{"formula": "In5AlN6", "sg": "Cm", "case": "+2.25% strain applied along the [100] axis", "xc": "GFN1-xTB (tight binding)", "volume [Å³ per atom]": 16.6}
{"formula": "4H-SiC", "expt.": "SiC (R3m): volume = 10.34 Å³/atom (diffraction)", "xc": "RPBE+D3", "volume [Å³ per atom]": 10.4}
{"formula": "V4CN3", "sg": "Pm-3m", "xc": "DFT-PBEsol", "volume [Å³ per atom]": 8.5}
{"formula": "Ga6AsSb5", "sg": "Cm", "case": "+1% biaxial strain in the (001) plane", "xc": "DFT (r2SCAN)", "volume [Å³ per atom]": 28.2}
{"formula": "ordered PbS0.5Se0.5", "sg": "P4/mmm", "xc": "DFT-PBEsol", "volume [Å³ per atom]": 27.0}
{"formula": "ordered InSb0.25As0.75", "sg": "P-43m", "xc": "RPBE", "volume [Å³ per atom]": 32.9}
{"formula": "HfZr2CN2", "sg": "I4mm", "case": "(001) in-plane biaxial strain of +0.8%", "xc": "DFT-PBE", "volume [Å³ per atom]": 12.5}
{"formula": "MgGeO3", "sg": "R32", "case": "+0.8% biaxial strain in the (11-20) plane", "expt.": "unstrained MgGeO3 (C2/c): volume = 10.88 Å³/atom (293 K, diffraction)", "xc": "MACE-MPA-0 (machine-learned potential)", "volume [Å³ per atom]": 10.1}